At the SevenNet-l3i5+D3(BJ) (machine-learned potential) level, BiRhI6 (space group C2, monoclinic) (uniaxially strained by -2.25% along [100], zero transverse strain) shows an energy relative to the unstrained structure of 1.751 meV per atom and a uniaxial stress σ (positive in tension) of -0.689 GPa. According to DFT (r2SCAN), InAl4As2Sb3 (space group Cm, monoclinic) (+1% axial strain in the [010] direction) has a lowest zone-center optical phonon frequency (negative if imaginary) of 46.15 cm⁻¹. At the DFT (PBEsol) level, La2Pd2O5 (space group P42/m) (+1.5% shear strain between [001] and [110]) shows a lowest zone-center optical phonon frequency (negative if imaginary) of 97.48 cm⁻¹, an average high-frequency dielectric constant of 7.490 and a static refractive index n(0) averaged over directions of 2.737. At the PBEsol+D3 level, SiF4 (space group I-43m, cubic) (remark: without LO-TO splitting) shows a top zone-centre optical mode of 962 cm⁻¹. According to DFT (r2SCAN), AsNO (space group Cc) has an a-axis lattice constant of 7.248 Å, a unit-cell parameter b of 7.056 Å, a lattice parameter c of 4.886 Å, a density ρ of 3.895 g/cc, a mean nearest-neighbour (NN) spacing of 1.735 Å and an As–neighbour distance averaged over the 4 closest atoms of 1.744 Å. According to MS1, CdSc3O (space group Pm-3m, cubic) has a theoretical bandgap of 0.00 eV. According to DFT (r2SCAN), NbNi2In (space group P4/mmm, tetragonal) has a formation enthalpy of -0.14 eV atom⁻¹. At the DFT (PBEsol) level, LaLuCu2O2Te2 (space group P4mm, tetragonal) shows a formation enthalpy of -1.83 eV atom⁻¹. At the DFT (r2SCAN) level, Sc3Zn2Ga (space group P4/mmm, tetragonal) shows a mean atomic volume of 18.5 Å³ per atom. According to MS-PBEl, rhombohedral KNbO3 (space group R3m, rhombohedral) has a formation enthalpy of -2.49 eV atom⁻¹. When KNbO3 (orthorhombic perovskite, Amm2) is measured, the formation enthalpy is -1336 kJ/mol (powder, 298 K, oxide melt solution calorimetry with thermochemical cycle). According to DFT (PBEsol), LaGaSe2 (space group Pm, monoclinic) has an a-axis lattice constant of 4.134 Å, a unit-cell parameter b of 4.234 Å, a lattice parameter c of 5.810 Å, a density ρ of 6.375 g/cc, a mean nearest-neighbour (NN) spacing of 2.673 Å and a conventional unit cell angle β of 110.2 deg. According to MS0, In2Ga4AsP3BiSb (space group C2, monoclinic) has a formation enthalpy of -0.17 eV atom⁻¹. At the DFT (PBEsol) level, Mg2Pt4Pd2B (space group I4/mmm) shows a density of electronic states g(E) within roughly 0.2 eV on either side of the Fermi level of 0.516 states/eV per atom, an arithmetic mean of the Voigt and Reuss shear moduli of 65.42 GPa, a Young's modulus (Voigt–Reuss–Hill average) of 176.2 GPa, an elastic constant C11 of 322.1 GPa, an elastic constant C12 of 133.6 GPa and an elastic constant C13 of 142.1 GPa. According to vdW-DF2, MgCdPbZnSe4 (space group I-4, tetragonal) (+1% axial strain in the [110] direction) has an energy relative to the unstrained structure of 0.187 meV per atom and a uniaxial stress σ (positive in tension) of 0.192 GPa. According to DFT (r2SCAN), In2GaP3 (space group P3m1) has a lowest zone-center optical phonon frequency (negative if imaginary) of 38.46 cm⁻¹. At the DFT (r2SCAN) level, IrCuAl2 (space group P-6m2, hexagonal) (in the NiCuAl2 lattice) shows a ρλ figure of merit for c-axis transport of 6.743 10⁻¹⁶ Ω m².